## C10H18Br2N4Se2Sn (No. 2)
HSE06+D3(BJ) results
calculated smallest direct gap: 4.430 eV

## Hf3Ta2Co2 (C2/m)
r2SCAN results
density of states within about 0.2 eV of the Fermi level: 0.751 states/eV per atom

## Ba2RuZnO6 (No. 225)
HSE06 results
remark: not the ground state
density of states within about 0.2 eV of the Fermi level: 0.443 states/eV per atom
spin polarisation near the Fermi level: 100 %
largest spin moment on one atom: 1.277 μB

## Ga2Al4P5As (No. 8)
LDA results
remark: doubtful: it includes the strain energy of another functional's geometry
formation energy: -0.5 eV per atom

## Hf4Ru5Zn (No. 123)
r2SCAN results
lattice constant a: 3.216 Å
lattice constant c: 15.62 Å
density: 13.20 g/cm³
mean distance to the nearest neighbour: 2.732 Å
shortest distance from Zn to its first shell of neighbours: 2.676 Å
longest distance from Zn to its first shell of neighbours: 3.216 Å

## indium(II) telluride (No. 12)
PBEsol+D3(BJ) results
calculated band gap: 0.5 eV
measured: InTe (tetragonal TlSe-type, I4/mcm): band gap = 0.4 eV (77 K, scanning tunnelling spectroscopy)

## HgZn4Se2Te3 (No. 160)
MACE-MPA-0+D3(BJ) (machine-learned potential) results
volume: 28 Å³ per atom

## Cu2SnP2 (No. 164)
PET-MAD-S 1.6 (machine-learned potential) results
lowest optical phonon at the zone centre (negative if imaginary): 81.67 cm⁻¹

## MoCo5 (No. 65)
PBEsol results
magnetic moment: 0.7 μB per atom

## Ca4CdSn2 (No. 166)
PET-OMat-S (machine-learned potential) results
bulk modulus: 32 GPa

## Sr2UCu2S5 (No. 12), uniaxial [001] strain of +3%, laterally clamped
MACE-MPA-0 (machine-learned potential) results
energy relative to the unstrained cell: 4.650 meV/atom
uniaxial stress, positive in tension: 2.174 GPa

## Cd3Sn2Se2Te3 (No. 12)
rVV10 results
density of states within about 0.2 eV of the Fermi level: 0.175 states/eV per atom

## W3TaSe8 (P-6m2)
HSE06+D3(BJ) results
density of states within about 0.4 eV of the Fermi level: 0.150 states/eV per atom

## Sc5IrGa2 (No. 139), at the lattice parameters of Ti5IrGa2
MACE-MPA-0 (machine-learned potential) results
shear modulus (Hill average): 38.56 GPa
Young's modulus (Hill average): 108.0 GPa
elastic constant C11: 262.6 GPa
elastic constant C12: 118.8 GPa
elastic constant C13: 167.2 GPa
elastic constant C33: 197.1 GPa

## Mg2MnSe3 (No. 44), collinear up-up-down state
HSE06 results
calculated band gap: 3.2 eV

## Cd5HgSSe5 (No. 156)
GLLB-SC results
electron effective mass: 0.08 electron masses

## ScHfBi (P4/nmm)
PET-OMAD-S (machine-learned potential) results
shear modulus (Hill average): 32.33 GPa
Young's modulus (Hill average): 85.36 GPa
elastic constant C11: 102.9 GPa
elastic constant C12: 75.52 GPa
elastic constant C13: 49.77 GPa
elastic constant C33: 159.0 GPa

## ilmenite-type manganese metagermanate, biaxial ε∥ = -1.5%, (0001) plane
r2SCAN results
largest spin moment on one atom: 4.494 μB
energy relative to the unstrained cell: 6.320 meV/atom
mean in-plane stress, positive in tension: -6.235 GPa
measured: unstrained MnGeO3 (R-3): ordered moment = 4.6 μB (for Mn, 4.2 K, time-of-flight neutron powder diffraction)

## CoRh3Sb4P4 (No. 1)
r2SCANh results
calculated band gap: 0.8 eV

## RhNiCu3Al5 (No. 99), biaxial ε∥ = +1%, (100) plane
r2SCAN+SOC results
density of states within about 0.2 eV of the Fermi level: 0.296 states/eV per atom

## dimolybdenum nitride (No. 141), uniaxial [110] strain of +2.4%, laterally clamped
r2SCAN results
density of states within about 0.2 eV of the Fermi level: 0.679 states/eV per atom
energy relative to the unstrained cell: 10.98 meV/atom
uniaxial stress, positive in tension: 12.05 GPa

## silver tetracyanoborate (No. 215)
evGW0@r2SCAN results
calculated smallest direct gap: 7.951 eV
median energy of the optical transitions: 12.01 eV

## Zr4Pd5In (No. 123), ε_[110] = -1%, uniaxial
r2SCAN results
density of states within about 0.2 eV of the Fermi level: 0.914 states/eV per atom
energy relative to the unstrained cell: 0.542 meV/atom
uniaxial stress, positive in tension: -0.850 GPa

## Fe2PtPd3Rh2 (No. 47)
MS-B86bl results
density of states within about 0.2 eV of the Fermi level: 0.779 states/eV per atom
spin polarisation near the Fermi level: 12.99 %
largest spin moment on one atom: 3.374 μB